| Formula | Space group | Case | Method | V/N [Å^3/atom] | measured |
|---|---|---|---|---|---|
| trigonal Hf36Cl | P-3m1, no. 164 | no spin | r2SCAN | 22 | - |
| NiAs-type scandium monotelluride | - | - | r2SCAN+rVV10 | 25 | - |
| tetragonal Ru2Sn3 | I-42m, no. 121 | - | r2SCAN | 23 | Ru2Sn3 (P-4c2): volume = 18.88 Å³/atom (diffraction) |
| hexagonal Zr5CuIn3 | P-62m, no. 189 | - | PBEsol | 21 | - |
| hexagonal CaAl2P2 | P63/mmc, no. 194 | - | HSE06 | 21 | - |
| triclinic Ta7Nb8SnC16 | P-1, no. 2 | no spin | r2SCAN | 11 | - |
| triclinic SrZnZr7O16 | P1, no. 1 | - | r2SCAN0 | 12 | - |
| triclinic SrZr7VO16 | P1, no. 1 | - | r2SCAN0 | 12 | - |
| ZrMnFe | Amm2 | - | r2SCAN | 16 | - |
| orthorhombic TaMoTe4 | Pmn21, no. 31 | - | r2SCAN+rVV10 | 26 | - |
| orthorhombic Ca3AlAs3 | Pnma, no. 62 | - | r2SCAN | 25 | - |
| Cu4GaAl7O16 | P2/m | - | r2SCAN+U | 9 | - |
| triclinic Hg3Cd8ZnS12 | P1, no. 1 | - | HSEsol | 24 | - |
| cubic MgZr63 | Im-3m, no. 229 | - | PBEsol | 22 | - |
| tetragonal Rh2HfSn | I4/mmm, no. 139 | - | r2SCAN | 17 | - |
| monoclinic NiGe8As7Te20 | Cm, no. 8 | - | r2SCAN+rVV10 | 27 | - |
| PbMg7Zn16S24 | Pm | - | r2SCANh | 21 | - |
| Zn8(SO)(O2)7 | R3 | - | r2SCANh | 10 | - |
| IrCuGa2 | Fm-3m | - | r2SCAN | 14 | - |
| tetragonal ordered Mg0.6Hg0.4Se | I-4m2, no. 119 | - | r2SCAN | 28 | - |
| CuAlTeS | Cc | - | r2SCAN | 22 | - |
| orthorhombic V2Cr2C3 | Cmcm, no. 63 | no spin | r2SCAN | 9 | - |
| MgHg2Se3 | Imm2 | - | r2SCAN+rVV10 | 28 | - |
| tetragonal Zn3BeO4 | I-42m, no. 121 | - | r2SCAN | 10 | - |